Computed values

[PET-MAD-S 1.6 (machine-learned potential)] Ta2MoSi (tantalum molybdenum silicide) [Ama2]: volume = 15.8 Å³/atom
[HSE06 hybrid DFT] Ba2Zn2Al [C2/m]: volume = 30.9 Å³/atom
[HSE06 hybrid DFT] IrRhZnAl intermetallic [F-43m]: volume = 13.3 Å³/atom
[vdW-DF2] MgZn3O4 (magnesium zinc oxide) [P-4m2]: volume = 12.9 Å³/atom
[TM] HfTiVN3 (hafnium titanium vanadium nitride) [Imm2]: volume = 10.0 Å³/atom
[GGA-PBEsol] TaPtIn intermetallic [F-43m]: volume = 19.8 Å³/atom
[r2SCAN meta-GGA] Ga3Bi3TeSe5 [Cm]: volume = 27.3 Å³/atom
[r2SCAN meta-GGA] La2Rh4NiPdB2 [I4/mmm], uniaxial [001] strain of -3%: volume = 15.1 Å³/atom
[DFT-LDA] Ba3SeO6 [R-3]: volume = 15.1 Å³/atom
[GGA-PBEsol] Mg3ZnS4 (magnesium zinc sulfide) [Cmmm]: volume = 17.0 Å³/atom
[GFN1-xTB (tight binding)] GaAl3P3N [Amm2]: volume = 19.5 Å³/atom
[HSE06 hybrid DFT] Cd3ZnO4 (cadmium zinc oxide) [P-43m], +0.5% equibiaxial strain in (110): volume = 15.2 Å³/atom
[GGA-PBEsol] MgAu2ZnSn intermetallic [P3m1]: volume = 19.6 Å³/atom
[r2SCAN meta-GGA] Li2CdPbBr6 [R3]: volume = 28.0 Å³/atom
[r2SCAN meta-GGA] Zn2Cd4SeTe5 [P3m1], +3% biaxial strain in the (0001) plane: volume = 33.1 Å³/atom
[GFN1-xTB (tight binding)] TiSe2 [Pbcn] (remark: doubtful: it relaxed to a cell whose proportions differ from the given one's by over 8%): volume = 19.9 Å³/atom; vs observed: TiSe2 (P-3m1): volume = 21.80 Å³/atom (diffraction)
[r2SCAN-L] ScLiSSe [R3m]: volume = 20.9 Å³/atom
[SevenNet-0 (machine-learned potential)] TiMo2RuN2 (titanium molybdenum ruthenium nitride) [Imm2]: volume = 12.0 Å³/atom
[GGA-PBEsol] CaCdAl8O14 (calcium cadmium aluminum oxide) [C2]: volume = 12.3 Å³/atom
[r2SCAN+rVV10] V2Co3 intermetallic [I4/mmm], at a pressure of 4 GPa: volume = 11.1 Å³/atom
[GFN1-xTB (tight binding)] In3GaAlP5 [Cm], at 2 GPa: volume = 23.6 Å³/atom
[r2SCAN meta-GGA] tantalum arsenide (TaAs) [I41md], uniaxial [001] strain of +1.5%: volume = 17.5 Å³/atom
[HSE06 hybrid DFT] RhPt2Zn intermetallic [I-4m2]: volume = 14.4 Å³/atom
[r2SCAN+SOC] VIr intermetallic [Pmma]: volume = 13.7 Å³/atom; vs observed: VIr (P4/mmm): volume = 13.79 Å³/atom (diffraction)
[r2SCAN meta-GGA] mercury peroxide (HgO2) [Pa-3], at a pressure of 15 GPa: volume = 12.4 Å³/atom; vs observed: HgO2 (Pbca) at ambient pressure: volume = 14.62 Å³/atom (diffraction)
[HSE06 hybrid DFT] HfMnGe (hafnium manganese germanide) [P-62m]: volume = 17.1 Å³/atom
[PET-OMat-S (machine-learned potential)] BeZnS2 (beryllium zinc sulfide) [P-4m2], at a pressure of 1.5 GPa: volume = 16.9 Å³/atom
[r2SCAN meta-GGA] Li4Sr3SnGeN6 [Cm]: volume = 13.7 Å³/atom
[r2SCAN meta-GGA] Ca3Nb2O8 [R-3m]: volume = 14.4 Å³/atom
[r2SCAN meta-GGA] TiIrCuAl intermetallic [F-43m]: volume = 13.9 Å³/atom
[PET-OMAD-S (machine-learned potential)] GaAl3PNAs2 [Cm]: volume = 18.5 Å³/atom
[GGA-PBEsol] InAl4As2Sb3 [Cm], uniaxial [010] strain of -2%: volume = 27.1 Å³/atom